DFT results

NaCa2SbO (space group P4/mmm) by HSE06 => calculated band gap 1.38 eV
HgGeS (space group P3m1), +2.4% biaxial strain parallel to (0001), zero out-of-plane strain by LDA (VWN) => calculated band gap 0.53 eV
Sn2HfS3Se3 (space group P3m1) by HSE06+D3(BJ) => calculated band gap 1.37 eV
MgLa2 (space group Cmcm), -1% isotropic strain within the (001) plane by HSE06 => calculated band gap 0.00 eV
HgCN2 (space group R-3m), in the CdCN2 lattice by mBJ => calculated band gap 1.92 eV
Ga2CO (space group P-4m2) by HSE06 => calculated band gap 1.72 eV
cristobalite-type AlPO4 (space group I-4), -3% biaxial strain parallel to (001), zero out-of-plane strain by MS-PBEl => calculated band gap 6.53 eV [measured: unstrained AlPO4 (phase not stated): optical gap 8.1 eV]
CsRb3Na4Se2Te2 (space group I4mm) by HSE06 => calculated band gap 2.77 eV
Zn6Te5S (space group Cm), +2% isotropic strain within the (001) plane by rVV10 (remark: doubtful: the gap is so narrow that the bands may be crossed or inverted) => calculated band gap 0.12 eV
YSc2GaN4 (space group Pmmm), on the lattice of YSc2InN4 by AM05 => calculated band gap 0.53 eV
HfZrSbP (space group R3m) by HSE06 => calculated band gap 0.00 eV
Ag2GeS3 (space group Cmc21) by PBE0 => calculated band gap 2.38 eV [measured: band gap 1.98 eV (optical absorption edge)]